Calculated properties

DFT (PBEsol) predicts that CaCd2ZnO4 (space group P3m1) has a mean electron mass of 0.18 electron masses.
r2SCAN meta-GGA gives ZrTi₂N₃ (space group C2/m) (ε_biax = -1.2% in the (010) plane) a volume of 10.3 Å³ per atom.
DFT (PBEsol) predicts that SrCd₄S₅ (space group R3̄m) (at a pressure of 3 GPa) has a mean electron mass of 0.26 electron masses.
SevenNet-l3i5 (machine-learned potential) gives In5Sn (space group R32) (+2% biaxial strain in the (0001) plane) (remark: doubtful: it relaxed to a cell whose proportions differ from the given one's by over 8%) an energy relative to the unstrained cell of 1.491 meV/atom and a mean in-plane stress, positive in tension of 0.344 GPa.
DFT (PBEsol) gives LaYTi₂O₆ (space group P4/mmm) (constrained to the LaYAl₂O₆ lattice) a mean distance to the nearest neighbour of 2.008 Å and a mean distance from the Ti site to its 6 nearest neighbours of 1.863 Å.
As measured, CoSi2 (Fm-3m) at ambient pressure has a volume of 12.87 Å³/atom (diffraction). PET-OMat-S (machine-learned potential) gives fluorite-type cobalt disilicide (space group Fm3̄m) (at a pressure of 12 GPa) a volume of 12.2 Å³ per atom.
GFN1-xTB (tight binding) gives ordered Ga₀.₂Al₀.₈As (space group R3m) a volume of 22.1 Å³ per atom.
DFT (PBEsol) predicts that Cu₈O₃S (space group P4̄2m) has a volume of 14.0 Å³ per atom.